Computed values

At the DFT (PBEsol) level, SnSi2Ge3 (P3m1) shows a density of electronic states g(E) within roughly 0.4 eV on either side of the Fermi level of 0.091 states/eV per atom. According to r2SCAN meta-GGA, SnNiAg2 (P4/nmm) (remark: doubtful: it includes the strain energy of another functional's geometry) has a formation enthalpy of 0.0 eV/atom. According to SevenNet-l3i5 (machine-learned potential), ordered Hf0.5Ti0.5N (0 0 1) (Pmmn) (12.5 Å thick layer) has an E_surf of 2.4 J/m². According to DFT (PBEsol), a (001) film of Co2Pd (about 12 Å thick ({110} on the underlying cubic axes), with Ni for the outermost Co) has a work function φ of 4.6 eV. At the DFT (PBE) level, IrSn2 (Fm-3m) shows a density of electronic states g(E) within roughly 0.4 eV on either side of the Fermi level of 0.443 states/eV per atom. According to DFT (PBEsol), MgK2Cl4 (1 0 0) (I4/mmm) (9.8 Å thick layer) has a VBM depth below vacuum of 6.3 eV. According to DFT (PBEsol), AuPd2Mn3 (0 1 0) (Cmmm) (12.0 Å thick layer) has a work function φ of 4.4 eV. At the revPBE level, α-Zr (0001) (P63/mmc) (7.8 Å thick layer) shows a work function φ of 4.1 eV. When Zr (P63/mmc) is measured, the work function is 4.05 eV (thermionic). At the DFT (PBE) level, ordered In0.5Ga0.25Al0.25N (P3m1) shows a cell length a of 3.367 Å, a cell parameter along the c axis of 11.06 Å, a density of 5.845 g/cm^3, an average nearest-neighbor distance ⟨d_NN⟩ of 1.992 Å and a minimum atomic pair distance r_min of 1.876 Å. At the HSE06@PBE level, the (0001) surface of Ga3NO3 (P63/m) (6.2 Å film) shows a VBM depth below vacuum of 7.3 eV. According to DFT (PBE), a neutral vacancy on the N sublattice in willemite-II Si3N4 (28-atom host supercell) has a calculated largest E_g near the Fermi energy of 1.838 eV and a calculated occupied-unoccupied gap of 0.000 eV. Experimentally, undoped Si3N4 (amorphous) has a band gap of 5.0 eV (approximate value). At the MACE-MPA-0 (machine-learned potential) level, HfTa3O8 (I4/mmm) shows a bulk modulus of 300 GPa. At the PET-OMat-S+D3(BJ) (machine-learned potential) level, GaAlP2 (R3m) shows a V/N of 20 Å^3/atom. At the PET-OMAD-S (machine-learned potential) level, a neutral vacancy on the Se sublattice (site 1 of 4) in ordered HgAl1.5In0.5Se4 (C2) (28-atom cell, chemical potentials of the pure elements) shows a formation enthalpy of 2.2 eV. According to DFT (PBE), a Pb atom occupying a Bi lattice site in kyawthuite (BiSbO4) (Pb doping level: 25%) has a calculated largest E_g near the Fermi energy of 1.911 eV and a calculated occupied-unoccupied gap of 0.152 eV. At the PBEsol+D3 level, BiInSe3 (P21/m) shows a direction-averaged hole mass m_h (harmonic mean) of 0.322 m₀. According to DFT (PBEsol), a slab cut parallel to the (10-10) plane of Al3Pt2 (around 11 angstroms thick, outermost aluminum swapped out for titanium) has an average nearest-neighbor distance ⟨d_NN⟩ of 2.493 Å, a geometric thickness (center to center of the outermost atoms) of 9.565 Å and a nearest-neighbour separation between a substitutional atom and the host film of 2.469 Å. At the PBE+D3(BJ) level, a sheet of Bi2Sb2Se3Te3 (Pm) (2 layers) shows a cleaving energy of 0.4 J/m². At the MACE-MPA-0 (machine-learned potential) level, GaBiO3 (R3c) shows a formation enthalpy of -1.7 eV/atom. According to WC, Hf2Zr2C3N (I4/mmm) (remark: doubtful: it includes the strain energy of another functional's geometry) has a formation enthalpy of -1.4 eV/atom. At the DFT-LDA level, a Ga atom occupying an Al lattice site in theta-CuAl2 (I4/mcm) (substitution level 1/16) shows a density of electronic states g(E) within roughly 0.4 eV on either side of the Fermi level of 0.349 states/eV per atom. At the DFT (PBE) level, a neutral vacancy on the W sublattice in WTiLi2O6 (R3) (40-atom host supercell) shows a calculated largest E_g near the Fermi energy of 2.513 eV and a calculated occupied-unoccupied gap of 0.394 eV. According to DFT (PBEsol), SiO2 (Cc) has a V/N of 16 Å^3/atom. As measured, it has a volume of 14.65 Å³/atom (diffraction). At the PET-OMat-S (machine-learned potential) level, CoPd2Ni (Pmmm) shows a V/N of 13 Å^3/atom.